According to PBE+D3, Zn4S3Se(11-20) in P3m1 (5.7 Å thick film) has an E_vac − E_VBM of 6.09 eV. At the PBE level, aluminium antimonide(110) (6.6 Å thick film) shows an EA of 4.86 eV. Measurements on it find an electron affinity of 3.65 eV (single crystal, (110) face, photoelectric threshold minus gap). At the SevenNet-0 (machine-learned potential) level, a neutral Al monovacancy (site 2 of 3) in indium gallium aluminum nitride (InGa2Al3N6) in P3m1 (36-site supercell, all Δμ = 0 relative to the elemental phases) shows an energy of formation of 8.03 eV. At the LDA level, indium gallium aluminum antimonide (InGaAl2Sb4) in Pm (remark: doubtful: the gap is so narrow that the bands may be inverted) shows a hole effective mass (harmonic mean over directions) of 0.088 m₀. According to LDA, a neutral Mo vacancy (site 2 of 2) in WMoN2 in P3m1 (32-atom cell, from the pure elements) has an energy of formation of 0.18 eV. At the PBE0@PBE level, MgCdZn8Se10 in Pm shows a calculated VBM–CBM gap of 3.02 eV. At the PBEsol level, an Ag substitutional on Ge in SiGeO4 in Cmmm (in-plane biaxial strain of -2.25%, (001)-oriented ({001} in the tetragonal setting), 1 of 4 sites doped) shows an a-axis lattice constant of 5.926 Å, a lattice parameter b of 5.991 Å, a length of lattice vector c of 2.880 Å, a mean dopant-site bond length (CN = 6) of 1.979 Å and a lattice volume change on a per-atom basis of 1.971 %. According to PBE, molybdenum tungsten oxide (Mo2WO9) in Cmmm has a ΔHf of -1.94 eV per atom. According to revPBE, a neutral Ga-on-P antisite (site 2 of 3) in Ga2AsP in P3m1 (36-atom cell) has a calculated largest energy gap near the Fermi level of 0.587 eV and a calculated energy separation between the highest filled and lowest empty states of 0.000 eV. In experiments on undoped Ga2AsP (alloy, F-43m), the band gap is 2.0 eV (300 K). According to r2SCAN+D3(BJ), a neutral N vacancy (site 6 of 6) in In5AlN6 in P3m1 (36-atom cell) has a calculated largest energy gap near the Fermi level of 0.561 eV and a calculated energy separation between the highest filled and lowest empty states of 0.000 eV. According to PET-OMat-S+D3(BJ) (machine-learned potential), the (010) facet of indium gallium arsenide (In5GaAs6) in Cm (6.5 Å thick film) has a surface energy of 0.69 J/m². At the LDA (VWN) level, an atomically thin sheet of HfTiS2Se2 in P2/m (N = 2 layers) shows a mean density of states in a window of roughly ±0.2 eV centred on EF of 0.136 states/eV per atom. According to PBEsol, a Sn substitutional on P in SD-Li2PNO2 (1 of 6 replaced) has a substitution energy E_sub of 6.35 eV. At the LDA level, the (100) surface of LiMnAs in P4/nmm (7.6 Å film) (remark: not the ground state; doubtful: it includes the strain energy of another functional's geometry) shows a surface energy of 1.09 J/m². According to PBE+rVV10L, a (100) film of MnAlGe (about 10 Å thick, with Na for the outermost Mn) has a mean density of states in a window of roughly ±0.2 eV centred on EF of 0.492 states/eV per atom, a degree of spin polarisation around EF of -6.69 % and a max. atomic spin moment ms of 2.458 μ_B. At the PBEsol level, gallium monophosphide(110) (7.8 Å thick film) shows an EA of 4.03 eV. When it is measured, the electron affinity is 3.74 eV ((110) face, photoemission ionisation energy less the band gap). At the PBE level, Na3AgI4 in P-43m shows an average ε∞ of 3.002. According to PBEsol, Mo4W2C3Si3 in P321 has a ΔHf of -0.13 eV per atom. According to SevenNet-0 (machine-learned potential), Mg3AsBi in Pmm2 has a cell volume per atom of 27.7 Å³/atom. At the PBE level, a Ca substitutional on Pr in cubic Laves phase Mg2Pr (Ca doping level: 12.5%) shows a mean density of states in a window of roughly ±0.4 eV centred on EF of 2.175 states/eV per atom, a degree of spin polarisation around EF of 60.78 %, a M_tot per cell of 17.68 μ_B and a max. atomic spin moment ms of 2.401 μ_B. At the r²SCAN level, a P substitutional on S (next to 3 Sn) in zirconium tin sulfide (ZrSn3S8) in R-3m (1 of 16 replaced) shows a substitution energy E_sub of 2.08 eV. At the HSE06+D3(BJ) level, a neutral Li vacancy in Li2ClBr in R-3m (28-atom cell) shows a calculated largest energy gap near the Fermi level of 6.304 eV and a calculated energy separation between the highest filled and lowest empty states of 0.000 eV. At the PBE level, Ba4In2S5Te2(100) in P4/mbm (12.7 Å thick film) shows an E_vac − E_VBM of 4.91 eV. At the r²SCAN level, CoCu2 intermetallic in Fm-3m shows a net magnetic moment μ of 0.69 Bohr magnetons per atom. At the HSE06@PBE level, a sheet of Ge5SiAsP5 in Cm (3 layers) shows a calculated smallest valence-to-conduction band gap at the same k-point of 1.342 eV. According to PBE, the (100) surface of TiWGe2Si2 in C2 (8.3 Å film) has a WF of 4.39 eV. At the PET-OMat-S+D3(BJ) (machine-learned potential) level, a neutral Hf monovacancy in rubidium hafnium oxide (Rb2Hf2O5) in P4/mmm (36-site supercell, all Δμ = 0 relative to the elemental phases) shows an energy of formation of 14.01 eV. According to r2SCAN+rVV10, a neutral Ti monovacancy in titanium zirconium nitride (TiZrN2) in P4/mmm (supercell of 32 atoms) has a mean density of states in a window of roughly ±0.4 eV centred on EF of 0.399 states/eV per atom. At the MACE-MPA-0 (machine-learned potential) level, a neutral B-on-As antisite in cristobalite-type boron arsenate in I-4 (30-site supercell, all Δμ = 0 relative to the elemental phases) shows an energy of formation of 0.26 eV. According to HSE06@PBE, the (110) surface of ZrSnS4 in Imma (7.6 Å film) has an E_vac − E_VBM of 6.69 eV. At the SevenNet-l3i5 (machine-learned potential) level, rock salt columbium carbide(001) (8.9 Å thick film) shows a surface energy of 1.55 J/m². As measured, NbC (Fm-3m) has a mean surface energy of 2.35 J/m². At the PBEsol level, a neutral N vacancy in rock-salt HfN in Fm-3m (32-atom cell, N-rich) (remark: doubtful: it includes the strain energy of another functional's geometry) shows an energy of formation of 3.54 eV.